| formula | symmetry | system | method | remark | result | measured |
|---|---|---|---|---|---|---|
| Ru5Ni | P-6m2 | - | TPSS | - | electronic DOS in a window of about ±0.2 eV centered on the Fermi energy 0.966 states/eV per atom | - |
| L12 Al₃Y | Pm3̄m, #221 | - | LDA | - | electronic DOS in a window of about ±0.2 eV centered on the Fermi energy 0.303 states/eV per atom; average Fermi velocity 7.990 10⁵ m/s | - |
| fcc Cu | - | - | WC | - | electronic DOS in a window of about ±0.2 eV centered on the Fermi energy 0.298 states/eV per atom; average Fermi velocity 10.97 10⁵ m/s; G_H 56.52 GPa; aggregate Young's modulus Y (VRH) 152.0 GPa; c11 201.7 GPa; c12 143.7 GPa | shear modulus 44.1 GPa (fcc, polycrystal, annealed bar), Young's modulus 124 GPa (bulk), C11 168.4 GPa (single crystal, 300 K), C12 121.4 GPa (single crystal, 300 K) |
| IrRuSi₄ | R3̄m, #166 | - | optB86b-vdW | doubtful: it relaxed to a cell whose proportions differ from the given one's by over 8% | electronic DOS in a window of about ±0.2 eV centered on the Fermi energy 0.403 states/eV per atom | - |
| L10 NiCu | P4/mmm | -0.8% biaxial strain in the (001) plane | r²SCAN | doubtful | electronic DOS in a window of about ±0.2 eV centered on the Fermi energy 1.014 states/eV per atom | - |
| SnSi4CGe4 | R3m | - | LAK | doubtful | electronic DOS in a window of about ±0.2 eV centered on the Fermi energy 0.044 states/eV per atom | - |
| NiAs-type MoN | P6₃/mmc, #194 | - | LDA | - | electronic DOS in a window of about ±0.2 eV centered on the Fermi energy 0.470 states/eV per atom; average Fermi velocity 6.926 10⁵ m/s | - |
| Al₃Ba₃Ge₂Si | R32, #155 | - | LDA | - | electronic DOS in a window of about ±0.2 eV centered on the Fermi energy 0.580 states/eV per atom | - |
| Ag₃Au₃Sn₂ | Pm, #6 | - | PBE+D3 | doubtful | electronic DOS in a window of about ±0.2 eV centered on the Fermi energy 0.310 states/eV per atom | - |
| orthorhombic GeNi | Pnma, #62 | +4.5% shear strain between [001] and [100] | LDA | - | electronic DOS in a window of about ±0.2 eV centered on the Fermi energy 0.307 states/eV per atom | - |
| GeLi₃ | Fm3̄m, #225 | - | PBE | - | electronic DOS in a window of about ±0.2 eV centered on the Fermi energy 0.333 states/eV per atom; average Fermi velocity 7.612 10⁵ m/s; G_H 22.95 GPa; aggregate Young's modulus Y (VRH) 54.99 GPa; c11 42.85 GPa; c12 24.09 GPa | - |
| BiGaPt₂ | Pmmn, #59 | -3% biaxial strain in the (001) plane | rev-vdW-DF2 | doubtful: the cell isn't fully relaxed | electronic DOS in a window of about ±0.2 eV centered on the Fermi energy 0.403 states/eV per atom; strain energy E_s 13.35 meV per atom; mean in-plane stress (negative in compression) -3.789 GPa | - |
| hcp Sn | P6₃/mmc, #194 | started as hcp | WC | - | electronic DOS in a window of about ±0.2 eV centered on the Fermi energy 0.515 states/eV per atom; average Fermi velocity 12.34 10⁵ m/s; ΔE (vs. P63/mmc phase) -18.31 meV per atom | - |
| CsCl-type CoSi | - | - | r²SCAN | - | electronic DOS in a window of about ±0.2 eV centered on the Fermi energy 0.323 states/eV per atom; spin polarisation near the Fermi level -42.22 %; maximum site-projected spin moment 0.978 μ_B | - |
| Fe3CoB4 | Imm2 | - | PBEsol | - | electronic DOS in a window of about ±0.2 eV centered on the Fermi energy 0.591 states/eV per atom; spin polarisation near the Fermi level -55.35 %; maximum site-projected spin moment 1.582 μ_B | - |
| Hg₃P₂ | Pn3̄m, #224 | - | PBE+D3 | - | electronic DOS in a window of about ±0.2 eV centered on the Fermi energy 0.387 states/eV per atom | - |
| Ni5Zn4Sn | P4/mmm | - | WC | - | electronic DOS in a window of about ±0.2 eV centered on the Fermi energy 0.534 states/eV per atom | - |
| S₅SbTa | I4mm, #107 | - | r²SCAN | - | electronic DOS in a window of about ±0.2 eV centered on the Fermi energy 0.425 states/eV per atom | - |
| N₄Nb₂TaZr | R3̄m, #166 | at 12 GPa | PBEsol | - | electronic DOS in a window of about ±0.2 eV centered on the Fermi energy 0.373 states/eV per atom | - |
| NbSSe₅Sn₂ | - | 2D sheet | rev-vdW-DF2 | - | electronic DOS in a window of about ±0.2 eV centered on the Fermi energy 0.225 states/eV per atom | - |
| WReO6 | P4/mmm | - | PBEsol | - | electronic DOS in a window of about ±0.2 eV centered on the Fermi energy 0.169 states/eV per atom; G_H 129.2 GPa; aggregate Young's modulus Y (VRH) 331.1 GPa; Poisson's ratio (Voigt–Reuss–Hill average) 0.281; aggregate compressional wave velocity V_P 7.720 km/s; transverse elastic wave velocity in the polycrystal 4.260 km/s | - |
| CoRh | R3̄m, #166 | - | PBE | - | electronic DOS in a window of about ±0.2 eV centered on the Fermi energy 1.488 states/eV per atom; average Fermi velocity 3.473 10⁵ m/s; spin polarisation near the Fermi level -32.93 %; maximum site-projected spin moment 1.876 μ_B | - |
| Bi₂Ni₃Sn₂ | Cm, #8 | +3% uniaxial strain along [100] | RPBE | - | electronic DOS in a window of about ±0.2 eV centered on the Fermi energy 0.455 states/eV per atom | - |
| FeN₂V | P4̄m2, #115 | -3% uniaxial strain along [100] | PBE | - | electronic DOS in a window of about ±0.2 eV centered on the Fermi energy 0.793 states/eV per atom; average Fermi velocity 2.261 10⁵ m/s; spin polarisation near the Fermi level -1.20 %; maximum site-projected spin moment 0.223 μ_B | - |